Simulation summary

Formula  Symmetry  System  Theory  Remark  Result  lab value
Li2PbGeTeS2Se  Cm, #8  -  r²SCAN  -  conduction-band effective mass 0.37 m_e  -
Hg2SnGeAs2P2  C2, #5  -  vdW-DF-cx  doubtful: it includes the strain energy of another functional's geometry  E_form 0.07 eV per atom  -
cubic Laves phase YbCo2  -  biaxial ε∥ = +3%, (001) plane  SevenNet-0 (machine-learned potential)  -  lowest optical phonon frequency at Γ (imaginary shown as negative) -36.69 cm^-1  -
BaAu2SnS2Se2  C2, #5  -  B1WC  -  volume per atom 26.8 Å³/atom  -
CsHO  Cmc21  on the lattice of FrHO  r²SCAN  -  average distance from each atom to its closest neighbor 1.672 angstrom; average distance from the Cs site to its 11 nearest neighbors 3.227 angstrom  -
ordered Si0.5Ge0.5  P63mc, #186  biaxial ε∥ = -0.5%, (10-10) plane  LDA  without LO-TO splitting  ω_max(Γ) 419 cm^-1  Si0.5Ge0.5 (diamond-type random alloy, Fd-3m): highest zone-centre phonon 490 cm⁻¹ (film, 300 K, Raman scattering)
In5AlAs6  R3  -  PBE0  -  theoretical direct gap Eg,dir 1.362 eV  -
B2 LuZn  Pm-3m, #221  -  PBEsol  -  single-crystal elastic constant C44 58.89 GPa; νH 0.265; isotropic aggregate VP 3.650 km s⁻¹; transverse acoustic velocity vT in polycrystalline form 2.063 km s⁻¹; Debye temperature from elastic wave velocities 250.6 K  -
Mo4Cu3Pt  Fmm2  -  rev-vdW-DF2  -  DOS within ~0.2 eV of EF 0.684 states/eV per atom  -
V4C2AsP3  Pm  -  r2SCAN+D3(BJ)  -  theoretical E_gap 0.00 eV  -
Ba3ZrAl2O9  P-3m1, #164  -  MS-B86bl  -  E_form -2.68 eV per atom  -
CdBe3S3Se  Pmm2, #25  uniaxial strain ∥ [100]: -3%  LDA  -  energy relative to the unstrained structure 6.170 meV per atom; uniaxial stress σ (positive in tension) -4.043 GPa  -